Calculated properties

r2SCAN + T-matrix and Boltzmann transport predicts that C on Zn's site in zinc-blende ZnSe (space group F-43m) (neutral, 1e20 defects/cm³) (remark: this method missed its lab check) has a decrease in the lattice contribution to the thermal conductivity at room temperature of 44 % and a defect-induced thermal resistivity at room temperature of 44 m K/kW.
PBEsol ΔSCF on r2SCAN geometries predicts that an oxygen monovacancy complexed with a lithium dopant on a magnesium site in MgO (charge -1, atom: Mg with 5 O at 2.11 to 2.12 Å, 2.1 Å from the defect) (remark: such values missed their lab check, which had only other elements; the frozen core may make Mg's shifts 10 to 20% too large) has a ΔBE(Mg 2p) vs. defect-free bulk of -0.75 eV.
As measured, CoGe (C2/m) has a = 11.65, b = 3.807, c = 4.945 Å (on the paper's own axes). DFT (r2SCAN) gives monoclinic CoGe (space group C2/m) a unit-cell edge length a of 11.6072 angstrom, a unit-cell parameter b of 3.7146 angstrom and a cell parameter along the c axis of 4.8719 angstrom.
rev-vdW-DF2 predicts that the band of the bend of CH bonded to two C and Co (the 2nd highest in wavenumber of 6 such; one mode per cell) at the reacting site after the step CoCp(CO)2 → Co(C5H5)(CO)* + CO* on adsorbate-free Mo(110) (1.1 nm² supercell) (remark: not checked against measurements; the product may have lower forms) has an IR intensity per cell with the field normal to the surface of 0.0 km/mol.
r2SCAN+rVV10 gives a shorted capacitor of tetragonal (P4mm) PbZr0.5Ti0.5O3 (001) between TiC(001) electrodes (17 cation planes thick, ending in (Zr,Ti)O2, ordered alloy, rock-salt TiC strained to fit the film, abrupt single-domain model) (remark: not checked against measurements) a principal strain ε_min of the electrode constrained to the film lattice (negative if compressive) of -7.7 % and a principal strain ε_max of the electrode constrained to the film lattice (negative if compressive) of -7.7 %.
DFT (r2SCAN) predicts that an O atom (bonded to 2 Ga and 1 Zn; 3.52 Å from the defect) at an O vacancy (charge +2; the missing O was bonded to 2 Ga and 1 Zn; nearest metals Zn at 2.6 Å, Ga at 2.9 Å, Ga at 3.0 Å, Zn at 3.1 Å and Zn at 3.2 Å) in amorphous oxide with a metal composition of In:Ga:Zn = 1:1:2 (remark: such values missed their lab check; a learned potential made the glass; includes a lasting rearrangement of the glass) has a ¹⁷O NMR quadrupolar coupling parameter C_Q of 4.72 MHz and an EFG tensor asymmetry of 0.59.
r2SCAN+rVV10 gives the band of the bend of OH bonded to Si (mixed with the Si-O stretch of OH bonded to Si; the highest in wavenumber of 3 such; one mode per cell) at the reacting site after the step O-H* + O-MoCl4* → (O)2MoCl3* + HCl (earlier: MoCl5 binds at O-H and loses Cl as HCl) on a-SiO2 with 4.1 surface OH sites per nm² (1.5 nm² supercell) (remark: such values missed their lab check in r2SCAN+rVV10; one small patch, and a learned potential made the glass; the product may have lower forms) an ω_harm of 906 cm^-1.
HSE06 ΔSCF on r2SCAN+rVV10 geometries gives an O atom (bonded to 3 Ga of the surface) of reacted W(CO)6 (split into C6O5W (on Ga and N) and O (on Ga)) on clean GaN(10-10) surface (at a coverage of 1.01/nm²) (remark: its lab check passed, but had no case like this; other products may be lower) an O 1s binding energy (referenced to the vacuum level of the adsorbate-free surface, calibrated to one measured line) of 535.78 eV.
r2SCAN on HSE06 geometries gives a calcium dopant on an aluminum site complexed with a carbon dopant on an oxygen site in sapphire (Al2O3) (charge 0, spin 1/2, about C1 symmetry, nucleus: Al with 5 O at 1.77 to 2.20 Å and 1 C at 1.94 Å, 1.94 Å from the atom with the most spin) (remark: this charge is never the stable one; the isotropic part lacks core polarization) a ²⁷Al Fermi contact coupling A_iso of 94.2 MHz and a ²⁷Al anisotropic hyperfine constant b (A∥ = a + 2b) of 9.71 MHz.
LC-ωPBE-D3(BJ)/SMD//B3LYP-D4 gives Si–O bond cleavage in Si(OH)3-OH by H2O in the aqueous phase (no added explicit waters, c(etchant) = 1 mol dm⁻³, via an associative pathway) (remark: this method missed its lab check) a Gibbs free energy of the reactant complex relative to the separated reactants at 25 °C of 7.4 kJ mol⁻¹, a Gibbs free energy change at 25 °C from the separated reactants to transition state 1 (Si-O bond-forming step) of 109.0 kJ mol⁻¹, a relative Gibbs energy of the intermediate adduct (25 °C, separated reactants taken as zero) of 104.0 kJ mol⁻¹, a Gibbs free energy of TS2 (Si–O bond cleavage with H transfer) relative to the separated reactants at 25 °C of 138.9 kJ mol⁻¹ and a product-complex free energy at 25 °C, referenced to the free reactants of 8.6 kJ mol⁻¹.
BEEF-vdW on rev-vdW-DF2 geometries gives an ordered monolayer of the alkyne C12H5F17 (R-C≡CH → RCC* + ½ H2, R = 1H,1H,2H,2H-perfluorodecyl) on bare Cu(100) (2.63 molecules per nm², 1 per cell) (remark: not checked against measurements) a ΔE_rxn per molecule (vs uncoated surface + gas, negative if favourable) of -1.44 eV and a bare-surface work function Φ0 of 4.73 eV.
DFT (r2SCAN) predicts that Ta-for-Si substitution at the Σ5 (310)[001] STGB of fluorite NiSi2 (solute swapped for a Si atom 1.2 Å from the plane of the boundary, one per 0.92 nm² of boundary area) (remark: not checked against measurements) has a segregation energy from its most stable form, off the lattice sites beside an empty Si site, in bulk NiSi2 (negative if bound) of -0.33 eV.